First-principles data

[DFT (r2SCAN)] Sb3GaN4 (P3m1): volume per atom = 15.5 Å3/atom
[DFT-PBEsol] Ag2PbCl4 (C2/m): compression modulus = 24 GPa
[DFT (r2SCAN)] HfIrCo4 (F-43m) (remark: without LO-TO splitting): maximum zone-center phonon frequency (no LO-TO splitting) = 301 1/cm
[BLYP] molybdenum nitride Mo2N (P-31m, No. 162) (remark: doubtful: it includes the strain energy of another functional's geometry): ΔEf = -0.19 eV/atom; vs measured: Mo2N (I41/amd): formation enthalpy = -69.61 kJ/mol (powder, 298 K, combustion calorimetry)